First-principles data

GeO2 (space group Cc); MACE-MPA-0 (machine-learned potential); volume 17.2 Å³ per atom [expt.: GeO2 (P42/mnm): volume = 9.21 Å³/atom (diffraction)]
WHf2SiO8 (space group P3m1), at 8 GPa; optB88-vdW (remark: doubtful: the cell isn't fully relaxed); average DOS within approximately ±0.4 eV of the Fermi level 0.342 states/eV per atom
TaTiC₂ (space group R3̄m), lattice parameters set to WTiC₂ values; PBEsol; calculated band-gap energy 0.00 eV
Cs2HgF4 (space group I4/mmm), -1.5% biaxial strain in the (001) plane; MACE-MPA-0+D3(BJ) (machine-learned potential); E_strained − E_unstrained 1.808 meV per atom; mean in-plane stress σ∥ (positive = tensile) -0.862 GPa
Ti₂CO₂ (space group I4̄m2), [100] axis strained by +3%, remaining dimensions unchanged; PET-MAD-S 1.6 (machine-learned potential); E_strained − E_unstrained 7.375 meV per atom; uniaxial stress σ (positive in tension) 5.903 GPa
HgZnBiBr (space group P3m1), on the lattice of HgZnBiI; PBEsol; average DOS within approximately ±0.2 eV of the Fermi level 0.214 states/eV per atom; average electron speed at the Fermi level 3.338 10⁵ m/s
Ga₂AlN₃ (space group Imm2), [010] axis strained uniaxially by +2%; PBEsol (remark: without LO-TO splitting); maximum zone-center phonon frequency (no LO-TO splitting) 681 1/cm
Na₂S (space group P6₃/mmc), 4 GPa; PBE; hole effective mass (harmonic mean over directions) 0.562 m_e